DFT results

| formula | symmetry | system | theory | remark | highest Γ-point phonon frequency [1/cm] | observed |
|---|---|---|---|---|---|---|
| MgAg2PbS4 | P-42m | - | PET-OMAD-S (machine-learned potential) | without LO-TO splitting | 336 | - |
| half-Heusler ZrPtSn | - | under uniaxial strain of -1.5% in the [001] direction | PET-OMAD-S (machine-learned potential) | without LO-TO splitting | 196 | - |
| Sr2HfZrP4 | P2/m | - | HSE06 hybrid DFT | without LO-TO splitting | 328 | - |
| MnCo | Pmma | - | MEAM (force field) | without LO-TO splitting | 254 | - |
| Cd3ZnS2Se2 | R3m | - | r2SCAN meta-GGA | without LO-TO splitting | 315 | - |
| YCrO3 | R-3c | on the lattice of LaCrO3 | PET-OMat-S (machine-learned potential) | without LO-TO splitting | 616 | - |
| rock-salt ScN | - | +1.5% (110) biaxial strain | DFT (PBEsol) | without LO-TO splitting | 298 | ScN (Fm-3m): highest zone-centre phonon 340.7 cm⁻¹ (film, spectroscopic ellipsometry) |
| Hg4CdS3Se2 | I4mm | - | SevenNet-0 (machine-learned potential) | without LO-TO splitting | 240 | - |
| CsRbAg2BrCl3 | Cm | - | HSE06 hybrid DFT | without LO-TO splitting | 198 | - |
| NiSi | P213 | on the lattice of NiGe | DFT (PBEsol) | without LO-TO splitting | 305 | NiSi (Pnma): highest zone-centre phonon 398 cm⁻¹ (film, Raman scattering at room temperature) |
| CsRb2Na3P2 | R-3m | on the lattice of CsRb2Na3As2 | HSE06 hybrid DFT | without LO-TO splitting | 286 | - |
| HfAgCu | I4mm | - | HSE06 hybrid DFT | without LO-TO splitting | 175 | - |
| HRhS2 | Pmn21 | +2% biaxial strain in the (010) plane, other dimensions held | rVV10 | without LO-TO splitting | 2495 | - |
| Nb2GaC MAX phase | P63/mmc | - | PET-OMat-S (machine-learned potential) | without LO-TO splitting | 630 | - |
| Ca2CdZnSe4 | Amm2 | - | PET-MAD-S 1.6 (machine-learned potential) | without LO-TO splitting | 242 | - |
| VNbWC3 | I4mm | - | DFT (PBEsol) | without LO-TO splitting | 749 | - |
| LiAuH2 | R-3m | -3% uniaxial strain along [11-20], other dimensions held | vdW-DF2 | without LO-TO splitting | 1910 | - |
| ZrV2CuN | P4/mmm | on the lattice of ZrTi2CuN | DFT (PBEsol) | without LO-TO splitting | 641 | - |
| C15 NbCo2 | Fd-3m | - | DFT (PBEsol) | without LO-TO splitting | 367 | - |
| VMoP2 | P-3m1 | - | HSE06 hybrid DFT | without LO-TO splitting | 464 | - |
| PtSn3S7Se | R3m | - | PET-OMat-S (machine-learned potential) | without LO-TO splitting | 324 | - |
| Zr3Ni | P4/mmm | - | DFT (PBEsol) | without LO-TO splitting | 214 | - |
| Cd3Te2Cl2 | I213 | - | PET-MAD-S 1.6 (machine-learned potential) | without LO-TO splitting | 192 | - |
| Pt3Au2 | P-3m1 | - | r2SCAN meta-GGA | without LO-TO splitting | 155 | - |
| YCo3B2 | P6/mmm | under 15 GPa pressure | r2SCAN meta-GGA | without LO-TO splitting | 674 | - |
| AuCdAlTe3 | Cm | - | MACE-MPA-0 (machine-learned potential) | without LO-TO splitting | 287 | - |
| InGa4P2Sb3 | R3m | - | r2SCAN meta-GGA | without LO-TO splitting | 354 | - |
| TiNH | F-43m | - | PET-OMAD-S (machine-learned potential) | without LO-TO splitting | 1179 | - |
| RbBa2O6At | R-3 | - | r2SCAN meta-GGA | without LO-TO splitting | 649 | - |
| beta-V2O5 | - | -2.4% (001) biaxial strain | r2SCAN+D3(BJ) | without LO-TO splitting | 1109 | unstrained V2O5 (P21/m): highest zone-centre phonon 1017 cm⁻¹ (powder, Raman spectroscopy) |
| Mo | Fddd | - | DFT (PBEsol) | without LO-TO splitting | 233 | - |
| CuGe2Te3 | Imm2 | - | r2SCAN meta-GGA | without LO-TO splitting | 167 | - |